Simulation summary

MnGeSe4 in C2/m, spins ferromagnetic | LDA | net magnetic moment μ 0.41 μB per atom
Al4Fe5Ge in #123 | LDA+SOC | net magnetic moment μ 0.22 μB per atom
rhombohedral bismuth ferrite in #161, +5.4% shear, axes [1-100] and [11-20] | LMBJ | net magnetic moment μ 0.00 μB per atom [measured: BiFeO3 (perovskite): saturation moment per atom = 0.01 μB (in a saturating field, 5 K, weak ferromagnetism of canted antiferromagnet, epitaxial film, SQUID magnetometry)]
In2AlMnEu in #123 | PBEsol+SOC | net magnetic moment μ 1.38 μB per atom
GaCo3Mn2S8 in #166 | rev-vdW-DF2 (remark: not the ground state) | net magnetic moment μ 0.65 μB per atom
GdLiS2 in R-3m | HSE06 | net magnetic moment μ 1.75 μB per atom
CoAu2Nb in #123 | HSE06 (remark: doubtful: the cell isn't fully relaxed) | net magnetic moment μ 0.58 μB per atom
Mn6LuSe8 in #225, -1% uniaxial strain parallel to [111] | PBEsol (remark: not the ground state) | net magnetic moment μ 1.69 μB per atom
RhTl2F6 in #225, -1% uniaxial strain parallel to [110] | HSE06 | net magnetic moment μ 0.11 μB per atom
CsDySe2 in #166, in the DyTlSe2 lattice | PBEsol+U+SOC | net magnetic moment μ 1.22 μB per atom
Cr2CaO5 in #11 | HSE06 (remark: not the ground state) | net magnetic moment μ 0.00 μB per atom
neptunium trihydride (NpH3) in #164, +3.6% isotropic strain within the (0001) plane | PBEsol | net magnetic moment μ 0.00 μB per atom
ZnAgGd2 in #123, -2% isotropic strain within the (001) plane | MS-B86bl | net magnetic moment μ 3.78 μB per atom
W2VSe4Te2 in #156, in the TaW2Se4Te2 lattice | HSE06 | net magnetic moment μ 0.11 μB per atom
Fe3Sn4 in C2/m | r2SCAN | net magnetic moment μ 0.00 μB per atom
ScSmSi in #139 | WC | net magnetic moment μ 2.02 μB per atom
Au4Ni3 in #139, (110)-layered antiferromagnetic order | r2SCAN | net magnetic moment μ 0.00 μB per atom
CuSr2F6 in #64, +1% uniaxial strain parallel to [100] | B1WC | net magnetic moment μ 0.11 μB per atom
VMg3O4 in #65 | r2SCAN | net magnetic moment μ 0.00 μB per atom
Pd5Mn2Si in #55, in the Mn2Ni5Si lattice | r2SCAN | net magnetic moment μ 1.17 μB per atom
Pt6MnCr in #123 | r2SCAN | net magnetic moment μ 0.95 μB per atom
D019 Co3W in #194, -0.8% isotropic strain within the (10-10) plane | r2SCAN | net magnetic moment μ 0.39 μB per atom
Mo3Au5 in Cmmm, on the lattice of Cr3Au5 | PBEsol | net magnetic moment μ 0.13 μB per atom
Cr2TiNbN4 in Cm | vdW-DF-cx | net magnetic moment μ 0.00 μB per atom
Co2Fe3 in #164, (0001) biaxial strain, ε∥ = -4.5%, ε⊥ = 0 | PBEsol | net magnetic moment μ 2.19 μB per atom
TiNiO3 in R3c | HSE12s (remark: not the ground state) | net magnetic moment μ 0.40 μB per atom [measured: TiNiO3 (R-3): saturation moment per atom = 0.446 μB (in a saturating field, 1.5 K, pulsed-field magnetisation)]
CuCoTi in #107, (001) biaxial strain, ε∥ = +2.4%, ε⊥ = 0 | r2SCAN | net magnetic moment μ 0.24 μB per atom
WRh2MnO8 in #65, -3.6% isotropic strain within the (100) plane | HSE06 | net magnetic moment μ 0.26 μB per atom
NiFe2Mn in #123 | PBEsol+SOC (remark: doubtful) | net magnetic moment μ 0.70 μB per atom
Pd6MnNb in #123, under 10 GPa pressure | HSE12 | net magnetic moment μ 0.60 μB per atom
IrLiRbCl6 in #149 | PBEsol | net magnetic moment μ 0.11 μB per atom
Fe4TiMg in #216, +0.5% uniaxial strain parallel to [111] | PBEsol (remark: doubtful) | net magnetic moment μ 0.89 μB per atom